Task: estimate the GGA-PBEsol result for NiMnFe2 in No. 123 (remark: doubtful).
Answer: magnetic moment per atom 0.78 Bohr magnetons per atom

Q: What does GGA-PBEsol give for Ti2LaCsS6 in No. 187?
A: The near-Fermi-level density of states (DOS, window half-width ≈ 0.2 eV) is 0.280 states/eV per atom.

Task: estimate the PBE+D3(BJ) result for W2Ta2Se5Te3 in No. 156.
Answer: cell volume per atom 22.0 Å^3/atom

Q: What does GGA-PBEsol give for TaVCN in R3m?
A: The D_calc is 10.92 g/cc, the average nearest-neighbor distance is 2.098 Å, the cell parameter a is 3.036 Å, the lattice parameter c is 14.74 Å and the ⟨dNN⟩ (V site, 6-fold coordination) is 2.117 Å.

Q: What does GGA-PBE give for FeRu in No. 65?
A: The E_f is 0.26 eV per atom.

Task: estimate the GGA-PBE result for SnCd2Se2Te in No. 156 (P = 1.5 GPa).
Answer: near-Fermi-level density of states (DOS, window half-width ≈ 0.2 eV) 0.135 states/eV per atom

Task: estimate the LDA result for NiPtMn2 in No. 123 (remark: not the ground state).
Answer: calculated E_gap 0.00 eV

Q: What does WC give for InAlAsBi in No. 160?
A: The cell volume per atom is 29.9 Å^3/atom.

Task: estimate the revTPSS result for CdTl2Se2O6 in No. 166.
Answer: directional harmonic mean hole mass ⟨1/mh*⟩⁻¹ 1.485 m_e

Q: What does GGA-PBEsol give for ZnHgMgS3 in No. 156 (-0.8% biaxial strain parallel to (0001))?
A: The cell volume per atom is 22.1 Å^3/atom.

Q: What does r²SCAN give for MoSiC2 in P3m1 (+2.4% biaxial strain in the (0001) plane)?
A: The near-Fermi-level density of states (DOS, window half-width ≈ 0.2 eV) is 0.297 states/eV per atom, the avg. Fermi velocity vF is 3.410 10⁵ m/s, the elastic strain energy is 18.70 meV/atom and the average of the two in-plane principal stresses (tension taken as positive) is 10.22 GPa.

Task: estimate the GGA-PBE result for α-WC.
Answer: elastic tensor component C33 971.7 GPa, elastic tensor component C44 307.8 GPa, polycrystalline Poisson's ratio ν (Hill average) 0.204, longitudinal sound velocity vl (polycrystalline) 7.070 km s⁻¹, vt (polycrystal) 4.313 km s⁻¹ and elastic Debye temperature θD 649.2 K
Experiment gives it a C33 of 972 GPa (single crystal, ultrasonic pulse-echo), a C44 of 328 GPa (single crystal, ultrasonic pulse-echo), a Poisson's ratio of 0.22 (hexagonal), a longitudinal speed of sound of 6.89 km/s (ultrasonic), a transverse speed of sound of 3980 m/s and a Debye temperature of 453 K.

Task: estimate the MACE-MPA-0 (machine-learned potential) result for VNaO2 in No. 12.
Answer: highest phonon frequency at q = 0 for the cell used in the calculation 548.0 cm⁻¹

Q: What does r²SCAN give for TaP in No. 109?
A: The bulk modulus is 215 GPa.
When it is measured, the bulk modulus is 225 GPa (synchrotron XRD in a diamond anvil cell).

Q: What does GGA-PBE give for Ti3SrBa2O9 in No. 8 (-0.5% biaxial strain parallel to (001))?
A: The cell volume per atom is 12.9 Å^3/atom.

Task: estimate the LDA result for beta-Si3N4 in No. 176 (remark: doubtful: it includes the strain energy of another functional's geometry).
Answer: E_f -1.48 eV per atom
Measurements on it find a formation enthalpy of -828 kJ/mol (powder, 298.15 K, fluorine combustion calorimetry).

Q: What does GGA-PBE give for Hf2LaNaO6 in No. 38 (relaxed from the Cm phase)?
A: The calculated lowest direct bandgap is 3.994 eV.

Q: What does rev-vdW-DF2 give for SnPt2Sb2Te6 in R3m (-3% biaxial strain in the (0001) plane, other dimensions held)?
A: The near-Fermi-level density of states (DOS, window half-width ≈ 0.4 eV) is 0.467 states/eV per atom, the elastic strain energy is 18.79 meV/atom and the average of the two in-plane principal stresses (tension taken as positive) is -4.005 GPa.

Task: estimate the r²SCAN result for wurtzite GaP in P63mc.
Answer: cell volume per atom 20.2 Å^3/atom
Experiment gives GaP (F-43m) a volume of 20.24 Å³/atom (diffraction).

Task: estimate the vdW-DF-C09 result for CuAgSe in No. 129 (remark: doubtful).
Answer: near-Fermi-level density of states (DOS, window half-width ≈ 0.2 eV) 0.084 states/eV per atom

Q: What does r²SCAN give for 3C-SiC (+1.5% biaxial strain parallel to (110))?
A: The elastic strain energy is 8.239 meV/atom and the average of the two in-plane principal stresses (tension taken as positive) is 8.406 GPa.

Q: What does r²SCAN give for Al3GaAs4 in No. 25?
A: The E_f is -0.24 eV per atom.

Q: What does r2SCAN+rVV10 give for Ca2SiN2Cl2 in No. 12 (P = 2 GPa)?
A: The calculated lowest direct bandgap is 3.740 eV.

Task: estimate the MACE-MPA-0 (machine-learned potential) result for V8CN in P4/mmm.
Answer: GH 26.78 GPa, Young's modulus E in the Hill approximation 76.99 GPa, elastic tensor component C11 272.7 GPa, elastic tensor component C12 167.5 GPa, elastic tensor component C13 173.2 GPa and elastic tensor component C33 275.6 GPa

Q: What does HSE03 give for vacancy-ordered double perovskite PtCs2Cl6?
A: The calculated lowest direct bandgap is 3.160 eV.
As measured, PtCs2Cl6 (Fm-3m) has an optical gap of 2.16 eV (powder).

Q: What does MACE-MPA-0 (machine-learned potential) give for Au4Pd in No. 12 (-3% biaxial strain parallel to (010))?
A: The elastic strain energy is 12.91 meV/atom and the average of the two in-plane principal stresses (tension taken as positive) is -3.674 GPa.

Task: estimate the GGA-PBE result for NiTi3Si4 in No. 25 (P = 8 GPa).
Answer: cell parameter a 3.598 Å, b 6.772 Å, lattice parameter c 4.435 Å, D_calc 4.835 g/cc, average nearest-neighbor distance 2.438 Å and shortest Ti–neighbor distance in the first coordination shell 2.490 Å

Task: estimate the rev-vdW-DF2 result for MgGeSn4O6 in No. 99.
Answer: cell parameter a 3.843 Å, lattice parameter c 13.75 Å, D_calc 5.461 g/cc, average nearest-neighbor distance 2.149 Å, shortest O–neighbor distance in the first coordination shell 1.977 Å and maximum first-shell O–neighbour separation r_max 2.260 Å

Q: What does GGA-PBEsol give for Zr2HfSiO8 in No. 38?
A: The electron band mass is 0.78 m_e.

Task: estimate the PET-OMat-S+D3(BJ) (machine-learned potential) result for AlB3P4 in P-6m2.
Answer: cell volume per atom 18.2 Å^3/atom

Task: estimate the PET-OMAD-S (machine-learned potential) result for SnMgN2 in No. 160.
Answer: lowest zone-center optical phonon frequency (negative if imaginary) 123.3 cm⁻¹

Q: What does GGA-PBE give for Al4P3Bi in No. 38?
A: The cell volume per atom is 23.5 Å^3/atom.